DFT results

- BaSn2Te3 (barium tin telluride) (P-3m1): DFT-PBEsol mean electron mass 0.17 electron masses
- CsRb2Na15As6 (cesium rubidium sodium arsenide) (P31m): r2SCAN+rVV10 (remark: doubtful: the gap is so narrow that the bands may be inverted) mean electron mass 0.09 electron masses
- cubic cadmium selenide (F-43m): vdW-DF3-opt1 mean electron mass 0.04 electron masses [observed: CdSe (F-43m): electron mass = 0.119 m_e (film, doped, 10.5 nm, 4.2 K, cyclotron resonance)]
- Sr2Ta2O7 (strontium pyrotantalate) (C2/m): DFT-r2SCAN (remark: doubtful) mean electron mass 2.10 electron masses
- ordered Cs0.5Li0.5I (P4/nmm): DFT-PBEsol mean electron mass 0.32 electron masses
- CdHg2Zn2Se5 (cadmium mercury zinc selenide) (Imm2): r2SCAN+rVV10 mean electron mass 0.05 electron masses
- AgZnCdTlS4 (I-4): DFT-PBEsol (remark: doubtful: the gap is so narrow that the bands may be inverted) mean electron mass 0.05 electron masses
- ordered MgBr0.5I1.5 (Pm), 2D sheet, 3 layers: DFT (LDA) mean electron mass 0.29 electron masses
- SrCuInSe3 (strontium copper indium selenide) (P21/m): r2SCAN+D3(BJ)-ATM mean electron mass 0.18 electron masses
- Sn2SiGeN4 (Cm): DFT-PBEsol mean electron mass 0.28 electron masses
- CdPbBr2I2 (C2/m): r2SCAN+rVV10 (remark: doubtful) mean electron mass 0.37 electron masses
- HgAg2GeTeS3 (P1): DFT-r2SCAN mean electron mass 0.12 electron masses
- Ag4K4Rb4As3P (Cm): GAM mean electron mass 0.25 electron masses
- Cd4Mg2S5Te (Cm): DFT-PBEsol mean electron mass 0.14 electron masses
- BPSe4 (I-4): DFT-PBEsol mean electron mass 0.82 electron masses
- FrCrSe2 (R-3m): HISS mean electron mass 0.34 electron masses
- Zr2Pt3Se10 (zirconium platinum selenide) (C2/m), 2D sheet, 2 layers: r2SCAN+D3(BJ) mean electron mass 0.63 electron masses
- Cs-Rb-Hg-Bi compound Cs2Rb2HgBi2 (R-3m): r2SCAN+SOC mean electron mass 0.26 electron masses
- Li2ThBr6 (lithium thorium bromide) (P-31m): MVS (remark: doubtful) mean electron mass 7.88 electron masses
- HfSn3O8 (hafnium tin oxide) (P2): DFT-PBEsol mean electron mass 0.27 electron masses
- Al2Ga2In2PN5 (C2): DFT-r2SCAN mean electron mass 0.15 electron masses
- Ba3Zr2O7 (barium zirconium oxide) (I4/mmm): DFT-r2SCAN mean electron mass 0.55 electron masses
- ordered Ga0.75Al0.25As (Fmm2): r2SCAN+rVV10 (remark: doubtful: the result may have an error that comes from the set-up or the analysis) mean electron mass 0.11 electron masses
- PbSnLa2Cs2F12 (P3): DFT-r2SCAN mean electron mass 0.90 electron masses
- LaCrF6 (Fm-3m): DFT-PBEsol (remark: doubtful) mean electron mass 1.76 electron masses
- SnPb4SSe4 (C2/m): DFT-r2SCAN (remark: doubtful) mean electron mass 0.14 electron masses
- SrBe2PAs (I4mm): HSE03 mean electron mass 0.36 electron masses
- MgAgCl3 (magnesium silver chloride) (P21/m): DFT-r2SCAN mean electron mass 0.40 electron masses
- WSTe (R3m), 2D sheet, 1 layer: HISS (remark: doubtful) mean electron mass 0.55 electron masses
- ScAsSe (Pnma): HISS mean electron mass 0.40 electron masses
- RhAuGeS4 (Imma): DFT-PBEsol mean electron mass 0.32 electron masses
- ordered PbS0.75Se0.25 (P21/m): MS0 (remark: doubtful) mean electron mass 0.16 electron masses